Simulation summary

With GGA-PBEsol, we obtain for scheelite-type BaMoO4 (space group I41/a) (+2.4% uniaxial strain along [100], other dimensions held) (remark: without LO-TO splitting) a maximum zone-center phonon frequency (no LO-TO splitting) of 886 cm⁻¹. In experiments on unstrained BaMoO4 (I41/a), the highest zone-centre phonon is 892 cm⁻¹ (spontaneous Raman).

Calculations on Sn<sub>4</sub>PdCo<sub>2</sub> (space group R-3m) (+2.25% biaxial strain in the (0001) plane) with r²SCAN (remark: without LO-TO splitting) yield a maximum zone-center phonon frequency (no LO-TO splitting) of 207 cm⁻¹.